Computed values

When CsLaS2 (cesium lanthanum sulfide) [R-3m, rhombohedral] is calculated with DFT-PBEsol (remark: without LO-TO splitting), the top optical phonon is 239 cm⁻¹. When α-alumina (-3.6% biaxial strain parallel to (0001), zero out-of-plane strain) is calculated with DFT-PBE (remark: without LO-TO splitting), the top optical phonon is 800 cm⁻¹. As measured, unstrained Al2O3 (corundum, R-3c) has a highest zone-centre phonon of 751 cm⁻¹ (ceramic, Raman backscattering). We ran revPBE+D3(BJ) on TlAsI4 [Cmmm] (remark: without LO-TO splitting) and found that its top optical phonon is 179 cm⁻¹. When bismuth sulfide (Bi2S3) [R-3m, rhombohedral] ((0001) in-plane biaxial strain of -0.75%) is calculated with r2SCAN+D3(BJ) (remark: without LO-TO splitting), the top optical phonon is 276 cm⁻¹. We ran PET-OMat-S (machine-learned potential) on Au3Sb (gold antimonide) [P-6m2, hexagonal] (remark: without LO-TO splitting) and found that its top optical phonon is 131 cm⁻¹. When the Re-Pd-Ag-In compound RePdAgIn [F-43m, cubic] is calculated with DFT-PBEsol (remark: without LO-TO splitting), the top optical phonon is 164 cm⁻¹. We ran DFT-PBEsol on cerium monosulfide (CeS) [Fm-3m, cubic] (remark: without LO-TO splitting) and found that its top optical phonon is 292 cm⁻¹. We ran PET-OMat-S (machine-learned potential) on the Tm-Zn compound TmZn [Pm-3m, cubic] (remark: without LO-TO splitting) and found that its top optical phonon is 129 cm⁻¹. When zinc-blende gallium nitride is calculated with DFT-PBE (remark: without LO-TO splitting), the top optical phonon is 513 cm⁻¹. Experiment gives GaN (F-43m) a highest zone-centre phonon of 552 cm⁻¹. When zinc-blende InP [F-43m] (+2.4% shear strain between [110] and [001]) is calculated with GFN1-xTB (tight binding) (remark: without LO-TO splitting), the top optical phonon is 335 cm⁻¹. As measured, unstrained InP (zinc blende, F-43m) has a highest zone-centre phonon of 302 cm⁻¹ (confocal micro-Raman). When LiCu2H6 [P321] is calculated with PET-OMat-S (machine-learned potential) (remark: without LO-TO splitting), the top optical phonon is 1428 cm⁻¹. We ran PET-OMat-S (machine-learned potential) on In2AlP2As [P3m1, trigonal] (remark: without LO-TO splitting) and found that its top optical phonon is 361 cm⁻¹. When rhombohedral tungsten disulfide (+3.6% [1-100]/[0001] shear strain) is calculated with GFN1-xTB (tight binding) (remark: without LO-TO splitting), the top optical phonon is 445 cm⁻¹. Experiment gives WS2 (P63/mmc) a highest zone-centre phonon of 438 cm⁻¹ (at 300 K, by infrared reflectance, on a pressed pellet). When platinum silicide (PtSi) [F-43m, cubic] (at a pressure of 12 GPa) is calculated with RPBE (remark: without LO-TO splitting), the top optical phonon is 396 cm⁻¹. When BaAu4S6 [R-3m] is calculated with PET-MAD-S 1.6 (machine-learned potential) (remark: without LO-TO splitting), the top optical phonon is 326 cm⁻¹. We ran DFT-PBE on InGaPAs [Pmm2, orthorhombic] ((001) in-plane biaxial strain of -1.5%) (remark: without LO-TO splitting) and found that its top optical phonon is 314 cm⁻¹. We ran DFT-r2SCAN on zinc-blende aluminum antimonide ((001) in-plane biaxial strain of -3.6%) (remark: without LO-TO splitting) and found that its top optical phonon is 334 cm⁻¹. In experiments on unstrained AlSb (F-43m), the highest zone-centre phonon is 319 cm⁻¹ (infrared reststrahlen reflectivity). We ran DFT-PBE on GeSnO4 [Cmmm, orthorhombic] (remark: without LO-TO splitting) and found that its top optical phonon is 744 cm⁻¹. We ran MACE-MPA-0 (machine-learned potential) on HfSnSi2O8 [Immm] (remark: without LO-TO splitting) and found that its top optical phonon is 845 cm⁻¹. We ran DFT-PBEsol on Mg2HfSiO6 [R3, rhombohedral] (remark: without LO-TO splitting) and found that its top optical phonon is 704 cm⁻¹. When α-quartz silica is calculated with PBE+D4 (remark: without LO-TO splitting), the top optical phonon is 1104 cm⁻¹. When it is measured, the highest zone-centre phonon is 1157 cm⁻¹ (1.5 K, infrared reflectivity fit). We ran MACE-MPA-0 (machine-learned potential) on CrTiN2 (chromium titanium nitride) [P4/mmm, tetragonal] (remark: without LO-TO splitting) and found that its top optical phonon is 415 cm⁻¹. When Ag3CdNiSe4 (silver cadmium nickel selenide) [P-43m, cubic] is calculated with PET-OMat-S (machine-learned potential) (remark: without LO-TO splitting), the top optical phonon is 166 cm⁻¹. We ran DFT-PBEsol on NaAgClBr [R3m, rhombohedral] ((0001) in-plane biaxial strain of +1.5%) (remark: without LO-TO splitting) and found that its top optical phonon is 163 cm⁻¹. When Ca3In2 [P4/mbm] is calculated with DFT-PBE (remark: without LO-TO splitting), the top optical phonon is 179 cm⁻¹. When anatase TiO2 [I41/amd] (started as C2/c) is calculated with DFT-PBEsol (remark: without LO-TO splitting), the top optical phonon is 621 cm⁻¹. In experiments on it, the highest zone-centre phonon is 639 cm⁻¹ (anatase, powder, Raman). When GeSi3 [R3m, rhombohedral] (+1.5% biaxial strain parallel to (0001), zero out-of-plane strain) is calculated with DFT-PBEsol (remark: without LO-TO splitting), the top optical phonon is 473 cm⁻¹. As measured, Si0.75Ge0.25 (diamond-type random alloy, Fd-3m) has a highest zone-centre phonon of 502 cm⁻¹ (film, 300 K, Raman scattering). We ran MACE-MPA-0 (machine-learned potential) on Hg2SSe [R3m, rhombohedral] (lattice parameters set to Cd2SSe values) (remark: without LO-TO splitting) and found that its top optical phonon is 230 cm⁻¹. When the Mo-Ru-Co compound Mo2RuCo [P4/mmm, tetragonal] is calculated with DFT-r2SCAN (remark: without LO-TO splitting), the top optical phonon is 253 cm⁻¹. When lithium hydroxide (LiOH) [P4/nmm, tetragonal] ((001) in-plane biaxial strain of +1%) is calculated with PBE+D3(BJ) (remark: without LO-TO splitting), the top optical phonon is 3777 cm⁻¹. Experimentally, unstrained LiOH (P4/nmm) has a highest zone-centre phonon of 3678 cm⁻¹ (powder, infrared absorption). When cubic palladium diselenide is calculated with PET-MAD-S 1.6 (machine-learned potential) (remark: without LO-TO splitting), the top optical phonon is 227 cm⁻¹. In experiments on PdSe2 (orthorhombic puckered pentagonal layered, Pbca), the highest zone-centre phonon is 271.5 cm⁻¹ (300 K, Raman). We ran PBE+rVV10L on α-SnO [P4/nmm] (remark: without LO-TO splitting) and found that its top optical phonon is 444 cm⁻¹.